Computed values

tetragonal GaInS2 (#140), initial space group I4/mcm | PET-OMAD-S (machine-learned potential) (remark: doubtful: it includes the strain energy of another functional's geometry) | relative total energy (P-6m2 phase taken as zero) 23.05 meV atom⁻¹
orthorhombic HfSe8Sn3 (#65) | PBE (remark: doubtful: it includes the strain energy of another functional's geometry) | heat of formation -0.32 eV atom⁻¹
tetragonal MoN2Ru (#123) | MACE-MPA-0 (machine-learned potential) (remark: without LO-TO splitting) | highest phonon wavenumber at q = 0 (without LO–TO splitting) 244 1/cm
trigonal C2GeTa (#156), P3m1 atomic arrangement with 38% mixed pairs | LDA | V/N 12.7 Å3/atom
SiS2 (P42/mnm) | r2SCAN | V/N 17.7 Å3/atom; vs experiment: SiS2 (I-42d): volume 21.34 Å³/atom (diffraction)
monoclinic SSeZn2 (#8), sheared by +1.8% between the [001] and [010] axes | PET-OMat-S (machine-learned potential) | E(ε) − E(0) 0.601 meV atom⁻¹ | shear stress 0.499 GPa
β′-NbRu | PET-MAD-S 1.6 (machine-learned potential) (remark: doubtful: it relaxed to a cell whose proportions differ from the given one's by over 8%) | V/N 15.9 Å3/atom; vs experiment: volume 15.21 Å³/atom (diffraction)
trigonal AlAs6GaIn4 (#156) | PET-MAD-S 1.6 (machine-learned potential) | lowest optical-branch frequency at the BZ center (negative for an imaginary mode) 30.82 1/cm
rhombohedral GeN8Si3SnZr (#160), uniaxially strained by +2.4% along [0001], zero transverse strain | PET-OMAD-S (machine-learned potential) | E(ε) − E(0) 7.223 meV atom⁻¹ | uniaxial stress (tension positive) 8.653 GPa
trigonal AlAsB2P2 (#156) | PBEsol | V/N 15.0 Å3/atom
orthorhombic O4TeTi (#65) | SevenNet-l3i5 (machine-learned potential) | bulk elastic modulus 159 GPa
carbon, two-dimensional crystal, εyy = +4.8%, other strain components zero, y in-plane and ⊥ shortest lattice vector | PBEsol | mean nearest-neighbour distance 1.441 angstrom | geometric thickness (center to center of the outermost atoms) 0.000 angstrom | smallest first-neighbour distance of carbon 1.441 angstrom | maximum first-shell bond length around carbon 1.483 angstrom
monoclinic barium tellurite (#11) | r2SCANh | computed direct band gap 3.653 eV; vs experiment: smallest direct gap 3.8 eV (powder, diffuse reflectance)
NiAs-type nickel selenide | PBE (remark: doubtful) | in-plane Drude plasma frequency 4.619 eV | product of resistivity and electron mean free path in the ab plane 10.94 10⁻¹⁶ Ω m²
theta-Al2O3 (C2/m), -1.6% biaxial strain in the (001) plane | SCAN | me* 0.40 m_0
orthorhombic HfN4TiZr2 (#44), -0.75% equibiaxial strain in (001) | PBE | density of electronic states g(E) within roughly 0.2 eV on either side of the Fermi level 0.281 states/eV per atom | E(ε) − E(0) 2.356 meV atom⁻¹ | avg. in-plane stress (+ = tension) -4.315 GPa